We ran DFT (r2SCAN) on MnNiSi2 [P21] and found that its mean energy of a set of vacancies is 1.13 eV.
We ran DFT (r2SCAN) on the (041) surface of LaMg4Al2 [Cmmm] and found that its work function is 3.63 eV.
We ran hybrid DFT (HSE06) on Cu2MgSiSe4 [Pmn21] and found that its formation energy is -0.69 eV per atom.
When CuNbO3 [C2/m] is calculated with DFT (r2SCAN), the volume is 13.8 Å³ per atom. Experimentally, CuNbO3 (C2/m) has a volume of 13.54 Å³/atom (diffraction).
When In3AlAs4 [P-43m] is calculated with the study of doping limits (r2SCAN+rVV10, against HSE06's band edges), the n-type doping limit below the conduction-band bottom is -0.76 eV, the p-type doping limit above the valence-band top is -0.38 eV and the lower doping limit is -0.76 eV.
We ran r2SCAN+rVV10 on a (010) slab of HgAu2GeSe3S [Cm] and found that its semilocal electron affinity is 5.19 eV and its semilocal ionisation energy is 5.65 eV.
We ran DFT (r2SCAN) on Ta3Ni2 [I4/mmm] and found that its shear modulus is 63 GPa and its Young's modulus is 174 GPa.
When Ni2TiAl [Fm-3m] is calculated with DFT (r2SCAN), the density is 6.39 g/cm³, the energy above competing phases is -53 meV/atom, the cohesive energy is 5.03 eV/atom and the states at Fermi level is 0.83 per eV per atom. In experiments on it, the density is 6.38 g/cm³ (DO3).
We ran r2SCAN, without spin-orbit coupling, over all directions on cubic perovskite strontium metasilicate and found that its mean electron effective mass is 0.34 electron masses.
We ran DFT (r2SCAN) on pyrochlore Tm2V2O7 (remark: 4f moments left out) and found that its largest atomic moment is 0.83 μB, its magnetisation is 0.19 T, its size of the spin polarisation at Fermi level is 100 % and its lead of parallel spins over the best other order is 10 meV per magnetic atom.
When silicon monoselenide (SiSe) [Cmc21] is calculated with TASK, the computed excess of the least direct gap over the band gap in TASK is 0.06 eV.
We ran hybrid DFT (HSE06) on Ge5TeSe4 [C2/m] and found that its computed least direct gap is 0.29 eV and its computed band gap with spin-orbit coupling is 0.24 eV.